PuMgCsS3 in Cmcm, orthorhombic | r²SCAN+rVV10 shifted to the HSE06 gap | refractive index in the long-wavelength limit: 2.00 | ε_∞: 4.00 | n(589 nm): 2.06 | long-wavelength refractive-index anisotropy: 0.136 | optical anisotropy Δn (589 nm): 0.160 | Abbe coefficient: 24
rock-salt YbSe in Fm-3m | HSE06 | theoretical band gap: 0.80 eV [experiment: band gap = 1.45 eV (upper end of a quoted experimental range)]
CuRuSc6 in I4/mmm, tetragonal, 99Ru Mössbauer effect | r²SCAN | isomeric shift of ruthenium referred to Ru metal: 0.18 mm/s | eQV_zz(Ru): -0.27 mm/s | electric field gradient V_zz at Ru: -3.51 ×10²¹ V/m² | asymmetry parameter of the electric field gradient at Ru: 0.00
Zn10Co2Y in Fmmm, orthorhombic | r²SCAN | C44: 86.4 GPa | C55: 41.0 GPa | C66: 50.6 GPa
Pt5Ni2Co2 in C2/m, monoclinic | r²SCAN | local magnetic moment on Co: 2.22 μB | local magnetic moment on Ni: 0.95 μB
In3TlS5 in C2/m, monoclinic | r²SCAN | C46: -3.9 GPa
ZnPmSbO in P4/nmm, tetragonal | r²SCAN shifted to the HSE06 gap | refractive index in the long-wavelength limit: 3.22 | ε_∞: 10.4 | n(589 nm): 3.74 | long-wavelength refractive-index anisotropy: 0.148 | optical anisotropy Δn (589 nm): 0.317 | lowest photon energy with direct absorption coefficient α_dir ≥ 1 μm⁻¹: 2.55 eV
Al2AsO7H3 in C2/m, monoclinic | r²SCAN shifted to the HSE06 gap | lowest photon energy with direct absorption coefficient α_dir ≥ 1 μm⁻¹: 7.10 eV | theoretical absorption onset relative to the band gap: 0.74 eV | lowest photon energy with direct absorption coefficient α_dir ≥ 10 μm⁻¹: 7.52 eV | α_direct at λ = 589 nm: 0.00 per μm | ideal PCE at 0.5 μm absorber thickness (direct transitions only): 0.0 %
Ir8YSr3 in R3m, rhombohedral | r²SCAN | C11: 249 GPa | C12: 133 GPa | C13: 130 GPa | C33: 259 GPa | C44: 56.5 GPa | C14: -6.5 GPa
NiPd3O6 in Cmmm | r²SCAN+U | density of states effective mass for electrons: 0.67 m₀ | 300 K effective density of conduction-band states N_C: 1.4e+19 cm⁻³ | gap to the next-higher conduction band in the same spin channel: 0.34 eV | hole mass: 1.4 m₀ | hole DOS effective mass: 6.3 m₀ | effective density of states for holes at T = 300 K: 3.9e+20 cm⁻³
AlIn5Mg6 in Immm, orthorhombic | r²SCAN | d_NN(Mg–In): 3.05 angstrom | d_NN(Mg–Al): 3.10 angstrom
zinc blende ZnS in F-43m, cubic | r²SCAN | conduction-band effective mass: 0.20 m₀ [experiment: electron mass = 0.34 m_e (cubic)]